First-principles data

indium sulfide (In2S3) in C2/m, #12 / DFT-r2SCAN (remark: without LO-TO splitting) / top optical phonon: 311 cm-1; vs lab value: In2S3 (beta, I41/amd): highest zone-centre phonon = 368 cm⁻¹ (300 K, Raman)
cobalt nitride (Co8N) in Fm-3m, #225 / SevenNet-0 (machine-learned potential) (remark: without LO-TO splitting) / top optical phonon: 465 cm-1
CsLiSO4 in F-43m, on the lattice of CsLiSeO4 / r²SCAN+D4 (remark: without LO-TO splitting) / top optical phonon: 1081 cm-1
Cd2BeS2Te in I-4m2 / DFT-r2SCAN (remark: without LO-TO splitting) / top optical phonon: 474 cm-1
yttrium aluminum nitride (YAl3N4) in I-42m, #121 / DFT-r2SCAN (remark: without LO-TO splitting) / top optical phonon: 694 cm-1
yttrium nickel germanide (YNiGe) in P63/mmc, #194 / DFT-PBEsol (remark: without LO-TO splitting) / top optical phonon: 243 cm-1
SrCaNI in P-3m1, #164, -0.5% biaxial strain in the (0001) plane / DFT-r2SCAN (remark: without LO-TO splitting) / top optical phonon: 449 cm-1
Ruddlesden-Popper Ba2ZrO4 in I4/mmm, #139 / r²SCAN+D3(BJ) (remark: without LO-TO splitting) / top optical phonon: 538 cm-1